DFT results

Ba2FeNbO6 in P4/mmm, +1.6% biaxial strain in the (110) plane by PBE => calculated band gap Eg 0.00 eV
Au3NbSe3S in R3m by PBE0@PBE => calculated band gap Eg 1.88 eV
ordered TiS0.5Se1.5, 2D sheet, uniaxially strained in-plane by -0.75%, normal to a shortest lattice vector by PBE => calculated band gap Eg 0.00 eV
ordered In0.5Ga0.5N in Cm by HSE06@PBE => calculated band gap Eg 1.50 eV; vs experiment: In0.5Ga0.5N (alloy, wurtzite, P63mc): band gap = 1.75 eV (film, 295 K, optical absorption)
ordered W0.5Mo0.5Se2 in P-6m2, under biaxial strain of +1.2% in the (0001) plane by PBE0@PBE => calculated band gap Eg 1.84 eV; vs experiment: W0.5Mo0.5Se2 (monolayer, P63/mmc): optical gap = 1.57 eV (monolayer, 300 K, photoluminescence)
LuNbO4 in P-4m2 by r2SCAN => calculated band gap Eg 1.76 eV
Ga2BAs3 in Imm2, -3% biaxial strain parallel to (010), zero out-of-plane strain by HSE06@PBE => calculated band gap Eg 0.96 eV
Ge3As4 in P-43m by LDA => calculated band gap Eg 0.00 eV
Ag2Se in I4/mmm, under biaxial strain of +0.5% in the (001) plane by PBEsol => calculated band gap Eg 0.00 eV; vs experiment: unstrained Ag2Se (P212121): band gap = 0.2 eV (polycrystal)
CsPbI2Br in P4/mmm by HSE06@PBE => calculated band gap Eg 1.63 eV
InGa3S4 in P3m1 by HSE06 => calculated band gap Eg 2.15 eV
FeCSe3 in R-3c by HSE06 => calculated band gap Eg 0.00 eV
Ta3AlC2 in P63/mmc, +1.5% uniaxial strain along [0001] by LAK => calculated band gap Eg 0.00 eV
KLaSiS4 in P2_1/m, -1.5% strain along the [100] axis, no transverse cell relaxation by HSE06@PBE => calculated band gap Eg 3.82 eV
alpha-NaOH in Cmcm, -1% uniaxial strain along [100] by PBE => calculated band gap Eg 2.83 eV
CaPbTi2O6 in P4mm by HSE06 => calculated band gap Eg 3.05 eV
YSc2InN4 in P2/m, under biaxial strain of +3.6% in the (001) plane by HSE06 => calculated band gap Eg 1.76 eV
CuAlBi2P2 in C2 by PBE+D3 => calculated band gap Eg 0.00 eV
ordered Hf0.5Zr0.5O2 in P-4m2, under +3.6% shear between [001] and [110] by HSE06@PBE => calculated band gap Eg 6.32 eV
S in P3_121 by HSE06@PBE => calculated band gap Eg 3.62 eV; vs experiment: S (orthorhombic, Fddd): band gap = 2.6 eV
ZrTaWC3 in P-3m1 by rSCAN => calculated band gap Eg 0.00 eV
BN in P-6m2 by GFN1-xTB (tight binding) => calculated band gap Eg 3.97 eV; vs experiment: optical gap = 6.04 eV (deep-UV cryogenic micro-photoluminescence of the exciton)
4H-Ag, under +4.5% shear between [1-100] and [0001] by SCC-DFTB (tight binding) => calculated band gap Eg 0.00 eV; vs experiment: unstrained Ag (Fm-3m): band gap = 0 eV (a metal, no gap)
WMo3S3Se5 in P3m1, +0.8% biaxial strain in the (0001) plane by PBE+D3(BJ) => calculated band gap Eg 0.32 eV
In5GaSe5S in P3m1, -1.5% uniaxial strain along [1-100] by HSE06@PBE => calculated band gap Eg 0.94 eV
scheelite SrWO4 in I4_1/a, at 2 GPa by HSE06 => calculated band gap Eg 5.85 eV
WS3 in P4/nmm, at 2 GPa by GFN1-xTB (tight binding) (remark: doubtful: it relaxed to a cell whose proportions differ from the given one's by over 8%) => calculated band gap Eg 0.00 eV
Pb3Cd3Sb2WO14 in P321 by PBE => calculated band gap Eg 2.34 eV
SrLaInO4 in I4mm by PW91 => calculated band gap Eg 2.93 eV
CaAg in Cmcm, under biaxial strain of -0.5% in the (001) plane by LDA => calculated band gap Eg 0.00 eV
AgReO4 in I4_1/a by WC => calculated band gap Eg 1.85 eV
Fe13Pt3 in P4/mmm, same cell size and shape as Fe13Co3 by AM05 => calculated band gap Eg 0.00 eV